Crystal, Symmetry, Theory, Volume [Å³ per atom], measured
Na2In2Sb7As, P21/m, HSEsol, 30.7, -
MnAl2GeO6, R3, r²SCAN+U, 9.3, -
Mo4TcGeB2, I4/mcm, r2SCAN meta-GGA, 12.7, -
ordered GeSe0.75S0.25, R3m, r²SCAN+rVV10, 22.3, -
CuTeCl5, P-1, r²SCAN+U+rVV10, 25.3, -
Be3CoS4, I-42m, r2SCAN meta-GGA, 15.4, -
B2P2O7F2, R-3, r2SCAN meta-GGA, 10.8, -
K2NbSbO6, Fm-3m, HSE06 hybrid DFT, 12.5, -
Cr2AlSi3, P4mm, r2SCAN meta-GGA, 12.1, -
4H-ZnS, -, r2SCAN meta-GGA, 19.6, "volume 19.81 Å³/atom (4-layer polytype, diffraction)"
NaPrP2S6, P21/c, r2SCAN meta-GGA, 22.9, "volume 22.27 Å³/atom (298 K, diffraction)"
Ba3FeMoTcO9, P4mm, r2SCAN meta-GGA, 13.2, -
CsK2Sb, Fm-3m, r²SCAN+rVV10, 39.0, -
Li2Sr4(O2)5, C2/m, r²SCANh, 12.7, -
La2O2Te, P-3m1, r2SCAN meta-GGA, 22.7, La2O2Te (I4/mmm): volume 22.26 Å³/atom (diffraction)
LaAgO2, R-3m, r2SCAN meta-GGA, 19.4, -
LiAlSi3C4, Pmn21, r2SCAN meta-GGA, 10.1, -
Mg2BeTeSe2, P3m1, r²SCAN+rVV10, 24.9, -
Ba4Pt11In, R-3m, r2SCAN meta-GGA, 25.0, -
In7As5S3, R3m, r²SCAN+rVV10, 27.8, -
Ba2C3, C2/m, r2SCAN meta-GGA, 20.8, -
MgTa2O4, Pbcn, r2SCAN meta-GGA, 11.1, -
Hg2ZnTe3, Cc, r2SCAN meta-GGA, 32.9, -
Gd8Sc8W7TeO48, P1, r2SCAN meta-GGA, 12.4, -